Benchmark for monoclinic CeTaO4

Volume: calculated: r2SCAN+U 13.48 Å³/atom; DFT (r2SCAN) 13.44 Å³/atom | measured: 13.36 Å³/atom (diffraction)